Simulation summary

formula; space group; case; method; remark; computed minimum direct band gap [eV]; measured
SrPbSn2O6; P4/mmm, tetragonal; -; PBE+U; -; 1.575; -
Sc3InBN5; R3m, rhombohedral; -; GGA-PBE; -; 1.581; -
α-calcium difluoride; -; -; GW (G0W0 from PBEsol); -; 10.95; smallest direct gap = 12.1 eV (far-UV reflectance)
CaCd2P2; P-3m1, trigonal; external pressure of 6 GPa; r²SCAN; -; 1.542; CaCd2P2 (P-3m1) at ambient pressure: band gap = 1.58 eV (powder, photoluminescence)
SnOS; P213; +1% uniaxial strain along [110]; rev-vdW-DF2; doubtful: the gap is so narrow that the bands may be crossed or inverted; 0.192; -
Ge2SbScTe5; P3m1, trigonal; -; HSE; -; 0.660; -
antifluorite disodium selenide; -; uniaxial [001] strain of +1%; HSE06@PBE; -; 2.830; -
tetragonal hafnium dioxide; -; (001) biaxial strain, ε = +0.8%; r²SCAN; -; 4.773; unstrained HfO2 (monoclinic, P21/c): smallest direct gap = 5.61 eV (powder, 300 K, diffuse reflectance)
Sc2GaN3; I4/mmm; -3.6% uniaxial strain along [001], other dimensions held; AM05; -; 0.343; -
Sc4Al3N7; R-3m, rhombohedral; (0001) biaxial strain, ε = -3%; r²SCAN; -; 1.783; -
zirconium(IV) silicate; P321, trigonal; lattice parameters set to GeSiO4 values; r²SCAN; -; 5.165; -
GaBCO; -; 2D slab; HSE03; -; 2.505; -
HfGeSi4N8; Pm, monoclinic; -; GGA-PBEsol; -; 2.832; -
Sn2Ge2SeTe3; Pm, monoclinic; uniaxial [100] strain of -2.25%; HSE06@PBE; doubtful: the step to a band edge, which was taken from another method's bands, may not hold here; 0.668; -
ordered Si0.5Ge0.5; Pm, monoclinic; (001) biaxial strain, ε = +1%; HSE06@PBE; -; 0.816; -
ordered W0.25Mo0.75S2; Pmm2, orthorhombic; +5.4% shear deformation between [100] and [010]; GW (G0W0 from PBE); -; 1.829; -